Calculated properties

Formula	Space group	System	measured	Theory	Remark	Result
Sr16Ge3As2Te7(-112) slab	P1	-	-	r2SCAN+rVV10	may be polar	surface energy 0.7 J/m²
Cu2Mg3(210) slab	P4132	-	-	DFT-r2SCAN	on (210), next to Cu	barrier to splitting gaseous H2 in r2SCAN 0.21 eV; transition-state energy for splitting H2 in r2SCAN 0.21 eV; energy of H2's fragments side by side in r2SCAN -0.71 eV
W2Ti3O10	P21/c	-	-	r2SCAN+U	-	volume 11 Å³ per atom
Ba3LaRu2O9	P63/mmc	-	ordered moment 1.4 μB (6-layer polytype, for Ru, 1.6 K, neutron powder diffraction)	DFT-r2SCAN	-	largest atomic moment 1.36 μB; magnetisation 0.00 T; lead of parallel spins over the best other order -10 meV per magnetic atom
CdZn3Ga4Sb4Te4	Pm	-	-	r2SCAN+rVV10	-	volume 29 Å³ per atom
YRh5	P6/mmm	(30-31) surface	-	DFT-r2SCAN	-	surface energy 1.9 J/m²
Ta2Th3N7(101) slab	I4/mmm	-	-	DFT-r2SCAN	perhaps lowered by a distortion	surface energy 1.2 J/m²
AcSe2	P21/c	-	-	r2SCAN+rVV10	-	net moment 0.0 μB per atom
Pt5Rh	P-3m1	-	-	DFT-r2SCAN	-	density 19.83 g/cm³; energy above competing phases 17 meV/atom; cohesive energy 5.64 eV/atom; states at Fermi level 1.76 per eV per atom
HgBe4Te5	I-4m2	interstitial H	-	the study of a defect (r2SCAN+rVV10, against HSE06's band edges)	-	defect's formation energy in mid-gap, under the growth that favours it 1.71 eV
Ga11AgO12F12	C2	-	-	DFT-HSE06	-	calculated band gap 2.4 eV
K2N2O5	P21/m	-	-	DFT-r2SCAN	-	shear modulus 6 GPa; Young's modulus 16 GPa
tungstenite (WS2)	P63/mmc	neutral W vacancy	-	r2SCAN+rVV10	-	change of the net moment by a vacancy 0.00 μB
ZrZnAl2	P4/mmm	(111) surface	-	DFT-r2SCAN	-	surface energy 1.7 J/m²
CdAg2SiS4	Pmn21	-	-	r2SCAN+rVV10	-	density 4.60 g/cm³; energy above competing phases -8 meV/atom; cohesive energy 3.65 eV/atom
Ba4Ni3VP8O28	P1	-	-	r2SCAN+U	the magnetic order is undecided	largest atomic moment 2.26 μB; magnetisation 0.10 T; lead of parallel spins over the best other order -4 meV per magnetic atom